DFT results

BaSrF2Br2 in R-3m
functional: PET-MAD-S 1.6 (machine-learned potential)
mean atomic volume: 28.6 Å³/atom

Fe₂Co₂Pd in R3m
functional: EAM (force field)
mean atomic volume: 12.3 Å³/atom

Ni2In3 in P-3m1, -2% biaxial strain in the (0001) plane
functional: DFT (LDA)
mean atomic volume: 16.4 Å³/atom
experiment: unstrained Ni2In3 (P-3m1): volume = 17.65 Å³/atom (diffraction)

In2AsSb in P-4m2
functional: PBEsol+D3(BJ)+SOC
mean atomic volume: 30.3 Å³/atom

TiMo in R3̄m
functional: PET-OMat-S (machine-learned potential)
mean atomic volume: 16.3 Å³/atom

Ge₃Si₂C in Imm2, ε_[001] = -1.5%, uniaxial
functional: GFN1-xTB (tight binding)
mean atomic volume: 19.0 Å³/atom

arsenic pentaselenide (As₂Se₅) in Fdd2
functional: PET-OMAD-S (machine-learned potential)
mean atomic volume: 29.0 Å³/atom

Ga2Al3P5 in I-4m2, at 3 GPa
functional: PET-MAD-S 1.6 (machine-learned potential)
mean atomic volume: 19.7 Å³/atom

CaSrTi₂O₆ in Pmm2, -1% equibiaxial strain in (001)
functional: DFT (PBE)
mean atomic volume: 12.4 Å³/atom

In4PAs2Sb in P3m1, P3m1 order with 40% unlike pairs
functional: DFT (r2SCAN)
mean atomic volume: 29.4 Å³/atom

Bi₄AsO₄Br in C2/m, pressure: 0.5 GPa
functional: DFT (PBEsol)
mean atomic volume: 19.4 Å³/atom

Fe₂CTe in Pmc2₁
functional: DFT (PBEsol)
mean atomic volume: 12.2 Å³/atom